Calculated properties

[r2SCAN meta-GGA] rhombohedral ZnGeN2 [R-3m, rhombohedral]: reflectance at 589 nm = 47.69 %, extinction coefficient at 589 nm = 1.663, refractive index at 193 nm = 1.581; vs experiment: ZnGeN2 (alloy, P63mc): refractive index 2.35 (film, at 632.8 nm, rutile prism coupling)
[DFT (PBEsol)] tetragonal ordered CdS0.8Se0.2 [I4/m, tetragonal], -1% [001] uniaxial strain: reflectance at 589 nm = 32.14 %, refractive index at 589 nm = 3.605, extinction coefficient at 589 nm = 0.207, refractive index at 193 nm = 1.427, extinction coefficient at 193 nm = 2.038